Calculated properties

When triclinic (NO₂)Zr₄(NO₃)(PO₄)(SO₄)F₁₁ (P1) is calculated with HSEsol, the formation energy is -2.6 eV atom⁻¹.
When rhombohedral Fr₂NiFeO₄ (R3̄) is calculated with r2SCAN+U, the atomic volume is 19 Å3/atom.
When rhombohedral Na₂FeIrO₆ (R3̄) is calculated with r2SCAN+U (remark: the magnetic order is undecided), the net spin moment is 0.3 μB/atom.
We ran r2SCAN+U on monoclinic Cu₄Fe₂O₅ (Pc) and found that its magnetization allowing for noncollinear spins is 0.00 T and its net magnetization per magnetic atom after relaxation of the spin directions is 0.00 μ_B.
We ran r2SCAN on monoclinic Sc₉Ti₁₆N₃₀ (C2/m) and found that its net spin moment is 0.0 μB/atom.
When tetragonal VO₂ (P4₂/m) is calculated with r2SCAN+U, the formation energy is -2.5 eV atom⁻¹. Experiment gives VO2 (lenoblite) a formation enthalpy of -2.479 eV/atom (298 K).
When orthorhombic Ba₂MoN₃ (Cmce) is calculated with r2SCAN, the G-modulus is 33 GPa and the E is 85 GPa.
We ran r2SCANh on monoclinic Cs₇In₅Si₆O₂₂ (Pm) and found that its theoretical direct band gap is 2.97 eV, its ρ_calc is 5.04 g/cm³ and its energy relative to the most stable decomposition products is 105 meV/atom.
We ran r2SCAN on monoclinic Gd₂RuO₅ (P2₁/c) (remark: the magnetic order is undecided) and found that its net spin moment is 0.2 μB/atom.
When monoclinic Ga₂Ti₇O₆ (C2/m) is calculated with r2SCAN+DMFT at 600 K, paramagnetic, the DMFT mass enhancement 1/Z is 1.24, the DMFT-calculated electronic heat capacity coefficient per f.u. is 16.5 mJ/(mol K²), the equal-time local moment from DMFT is 1.5 μ_B, the local magnetic moment at long times in dynamical mean-field theory is 0.15 μ_B and the charge gap of the paramagnetic DMFT solution is 0.0 eV.
We ran r2SCAN+U+rVV10 on rhombohedral NiSc₂SbO₆ (R3) and found that its maximum on-site magnetic moment is 1.69 μ_B, its net magnetization is 0.00 T and its energy gain of the FM state over the most stable alternative spin configuration is -4.3 meV per magnetic atom.
When ZrTiO4 (C2/c) is calculated with HSE06, the theoretical direct band gap is 4.86 eV and the theoretical energy gap including spin-orbit interaction is 4.73 eV. When ZrTiO4 (alloy, Pbcn) is measured, the band gap is 3.65 eV (diffuse reflectance at room temperature).
When rhombohedral LaCuO₃ (start: r²SCAN) is calculated with spin-polarised G₀W₀@r2SCAN (with PBEsol+U's spin-orbit coupling added), the spin–orbit-corrected G₀W₀(r²SCAN) bandgap is 1.15 eV, the CBM spin splitting (G0W0+SOC, r²SCAN starting point) is 0.00 eV and the energy of the lowest unoccupied d level above the conduction band minimum (G0W0 on r2SCAN, with SOC) is 0.00 eV.
We ran r2SCAN on the rhombohedral MgNi₃S₄(101̄7) surface (R3̄m) and found that its specific surface energy is 0.7 J/m^2.
When triclinic MnFeGa₂ (P1̄) is calculated with r2SCAN, the net spin moment is 1.3 μB/atom.
When K2NaSbCl6 (P21/c) is calculated with HSEsol, the formation energy is -1.6 eV atom⁻¹.
When cubic CoSe₂ (Pa3̄) (compare: elements) is calculated with LDA, the volume in the local-density approximation is 15.30 Å3/atom, the LDA formation energy is -0.413 eV atom⁻¹ and the LDA max. site moment is 0.00 μ_B. Measurements on CoSe2 (Pa-3) find a volume of 16.76 Å³/atom (diffraction) and a formation enthalpy of -0.3645 eV/atom (298.15 K, selected mean of calorimetric and electrochemical cell values).
We ran r2SCAN+U on monoclinic BaW₂O₆ (C2/m) and found that its bulk modulus B is 91 GPa.
When SiSe (C2/m) is calculated with r2SCAN+rVV10, the theoretical electronic band gap is 0.7 eV.
When tetragonal Co₈Ga (I4/mmm) is calculated with r2SCAN, the maximum on-site magnetic moment is 1.87 μ_B, the net magnetization is 1.63 T, the magnitude of the spin polarisation P at the Fermi energy is 52 % and the energy gain of the FM state over the most stable alternative spin configuration is 193 meV per magnetic atom.
When Mn4O5(OH)3 (P1) is calculated with r2SCAN+U, the net spin moment is 1.0 μB/atom.
When the rhombohedral Zn₂InAlSeS₄(101̄1) surface (R3m) is calculated with r2SCAN+rVV10, the specific surface energy is 0.5 J/m^2.
We ran r2SCAN on AlMo3N5 (Cmcm) (remark: the magnetic order is undecided) and found that its net spin moment is 0.0 μB/atom.
We ran r2SCAN+U on tetragonal Cu₂NiWO₅ (P4/nmm) and found that its ρ_calc is 6.03 g/cm³, its energy relative to the most stable decomposition products is 294 meV/atom and its N(EF) is 0.10 per eV per atom.